DFT results

Task: estimate the r²SCAN result for HfZr₄N (No. 15).
Answer: reflectance (450 nm) 54 %, reflectance (550 nm) 57 %, reflectance (633 nm) 57 % and reflectance (650 nm) 57 %

Task: estimate the r²SCAN+rVV10 shifted to the HSE06 gap result for TlRhF₆ (No. 12).
Answer: refractive index at long wavelengths 1.90, electronic permittivity 3.61, refractive index at 589 nm 2.02, birefringence at long wavelengths 0.408, birefringence at 589 nm 0.565 and onset of direct absorption at 1 per μm 2.88 eV

Q: What does r²SCAN give for ScAlO3 (R-3)?
A: The volume is 10.0 Å³/atom.
When ScAlO3 (Pnma) is measured, the volume is 9.30 Å³/atom (293 K, diffraction).

Task: estimate the r²SCAN+rVV10 result for NpH₃F₉ (No. 9).
Answer: mean Bader basin volume (Np) 13.9 Å³, mean Bader basin volume (H) 0.9 Å³ and mean Bader basin volume (F) 16.4 Å³

Q: What does r²SCAN give for Ir₅B₄ (No. 194)?
A: The resistivity times mean free path along worst axis is 13.8 ×10⁻¹⁶ Ω m².

Q: What does r²SCAN give for the 121Sb Mössbauer spectrum of CoRuSb6 (C2/m)?
A: The mean isomer shift against InSb is -0.68 mm/s.

Task: estimate the r²SCAN+rVV10 result for LiBaInSb₂ (No. 119).
Answer: energy above hull 0.0 meV/atom, cohesive energy 3.25 eV/atom, density 5.61 g/cm³ and formation energy with spin-orbit coupling -0.831 eV/atom

Task: estimate the r²SCAN result for the 99Ru Mössbauer effect in Ru₂FeGa (No. 123).
Answer: isomer shift against Ru metal (Ru) -0.38 mm/s

Q: What does r²SCAN give for Ce₃ON₂ (No. 71)?
A: The states at the Fermi level per eV per atom of its element (Ce 5d) is 0.27, the states at the Fermi level per eV per atom of its element (Ce 4f) is 0.61, the states at the Fermi level per eV per atom of its element (O 2p) is 0.014 and the states at the Fermi level per eV per atom of its element (N 2p) is 0.024.

Task: estimate the r²SCAN+rVV10 result for Sn6SbTe3S2 (C2/m).
Answer: field gradient Vzz (Sb) -7.47 ×10²¹ V/m², field gradient's asymmetry (Sb) 0.67, quadrupole coupling size (Sb) 98.0 MHz, highest NQR line (Sb) 27.4 MHz, field gradient Vzz (S) -0.99 ×10²¹ V/m² and field gradient's asymmetry (S) 0.84

Q: What does r²SCAN+U+rVV10 give for FrVOCl4 (C2)?
A: The elastic constant (C11) is 23.9 GPa, the elastic constant (C12) is 8.0 GPa, the elastic constant (C13) is 6.7 GPa, the elastic constant (C22) is 15.3 GPa, the elastic constant (C23) is 15.0 GPa and the elastic constant (C33) is 23.8 GPa.

Q: What does r²SCAN give for Ag₂Au₇Ge₂ (No. 71)?
A: The electrons per atom (filled shells, Ge 4p) is 2.9 and the band centre from the Fermi level (filled shells, Ge 4p) is -4.38 eV.

Q: What does r²SCAN+rVV10 give for BaAg₂SnSb₂ (No. 164)?
A: The mean Bader basin volume (Ba) is 28.1 Å³, the mean Bader basin volume (Ag) is 22.7 Å³, the mean Bader basin volume (Sn) is 24.3 Å³ and the mean Bader basin volume (Sb) is 33.7 Å³.

Task: estimate the r²SCAN result for Y₅TaRu₆ (No. 71).
Answer: colour CIELAB (L*) 73, colour CIELAB (a*) 0.00, colour CIELAB (b*) 7 and colour CIELAB (C*) 7

Task: estimate the r²SCAN+U result for MgMnP₂O₇ (No. 14).
Answer: elastic constant (C46) -18.7 GPa

Q: What does r²SCAN+rVV10 give for Y₆CTe₂ (No. 14)?
A: The states at the Fermi level is 0.74 per eV per atom.